Simulation summary

* S1 Se3 Zn4 [I-42m, No. 121]: GGA-PBEsol calculated widest gap near the Fermi level 1.412 eV, calculated gap between filled and empty levels 1.412 eV
* Cd4 Mg3 S6 Se1 [Cm, No. 8], Au-on-Cd substitution (site 1 of 4), 1/8 substitution: HSE06 calculated widest gap near the Fermi level 1.492 eV, calculated gap between filled and empty levels 0.625 eV, net spin moment of the cell 1 μB, largest spin moment on one atom 0.309 μB
* Ge1 O2 [Ima2, No. 46]: HSE06 calculated widest gap near the Fermi level 5.660 eV, calculated gap between filled and empty levels 5.660 eV [experiment: Ge1 O2 (rutile, P42/mnm): band gap 4.6 eV (single crystal, spectroscopic ellipsometry)]
* Cr1 Mg1 O7 P2 [C2, No. 5], As-on-P substitution, 12.5% As doping: B3LYP calculated widest gap near the Fermi level 4.021 eV, calculated gap between filled and empty levels 4.021 eV, net spin moment of the cell 16 μB, largest spin moment on one atom 3.390 μB
* B2 Ba2 Cl1 O6 Y1 [P2_1/m, No. 11], neutral B-site vacancy (site 1 of 2), calculated in a cell of 48 atoms: GW (G₀W₀@HSE06) (remark: doubtful) calculated widest gap near the Fermi level 3.621 eV
* Hg2 Se2 Te5 Zn5 [P1, No. 1]: r2SCAN+SOC calculated widest gap near the Fermi level 0.551 eV, calculated gap between filled and empty levels 0.551 eV
* Cu2CdSiS4 [Pmn21], Hf substituting for Cu, 1 in 8: HSE06 calculated widest gap near the Fermi level 1.130 eV, calculated gap between filled and empty levels 0.778 eV, net spin moment of the cell 1 μB, largest spin moment on one atom 0.407 μB [experiment: undoped Cu2CdSiS4 (wurtz-stannite, Pmn21): band gap 2.45 eV (300 K, indirect)]
* Ca2 Sn1 Te3 [C2/m, No. 12]: LDA calculated widest gap near the Fermi level 1.205 eV, calculated gap between filled and empty levels 1.205 eV
* Sn2GeS3Se3 [P3m1]: DD-r2SCANH calculated widest gap near the Fermi level 1.056 eV, calculated gap between filled and empty levels 1.056 eV
* Se1 Te5 Zn6 [Pm, No. 6], neutral Te-site vacancy (site 1 of 5), calculated in a cell of 24 atoms: r2SCAN0 calculated widest gap near the Fermi level 2.076 eV, calculated gap between filled and empty levels 2.076 eV
* Nb1 Rb1 S3 [Cm, No. 8], Bi-on-S substitution (site 3 of 4), 1/18 substitution: DD-r2SCANH (remark: doubtful) calculated widest gap near the Fermi level 1.314 eV
* Al3 As2 Cu1 Se2 [P-4m2, No. 115], P-on-As substitution, 1/8 substitution: GW (G₀W₀@r2SCAN) calculated widest gap near the Fermi level 1.539 eV, calculated gap between filled and empty levels 1.539 eV